Calculations on the CaAgGe (100) surface (space group #62) with r²SCAN yield a r2SCAN-calculated energy of nondissociative adsorption of NH3 of -0.96 eV.
Calculations on V_Ca^0 in Ca6Au2Si9 (space group #69) (calcium chemical potential at its upper limit) with r²SCAN yield a defect formation energy of 3.46 eV.
Calculations on the Pd6GaSb (112) surface (space group #123) with r²SCAN yield a surface energy per unit area of 1.25 J/m².
Calculations on Na2BaNiAl20TiO35 (space group #2) with r²SCAN yield a G-modulus of 93 GPa and an E-modulus of 236 GPa.
Calculations on Cu2TiO3 (space group #49) with r²SCAN+U yield a density of 4.17 g cm⁻³ and a signed distance to the hull of all other phases (positive above) of 61 meV/atom.
Calculations on CsPt5InTe2 (space group P4/mmm) with r²SCAN yield a theoretical bandgap energy of 0.00 eV.
With r²SCAN+rVV10, we obtain for La2Ga2I (space group #194) an E_form of -1.09 eV per atom.
Calculations on BiWSbO6 (space group C2) with r²SCAN yield an average volume per atom of 14.1 A^3/atom.
With the study of doping limits (r²SCAN+rVV10, against HSE06's band edges), we obtain for KNaNb2Te4 (space group Pnnm) an E_pin(p-type) − E_VBM of -1.82 eV and an n-type doping limit below the conduction band minimum of 1.31 eV.
With G0W0 from r²SCAN, we obtain for Zn3V2O8 (space group #14) a minimum direct band gap Eg (G0W0 on r2SCAN) of 5.34 eV and a G₀W₀/r²SCAN gap difference Eg(direct) − Eg(fundamental) of 0.04 eV. In the lab, Zn3V2O8 (Cmce) shows a band gap of 2.96 eV (powder, UV-vis absorption edge with integrating sphere).
Calculations on CsCa2Cu9As5 (space group #187) with r²SCAN yield an E_form of -0.43 eV per atom.
Calculations on Ag4Al5PS8 (space group #119) (ISPIN = 1) with r²SCAN+rVV10 yield a theoretical smallest direct gap of 2.24 eV.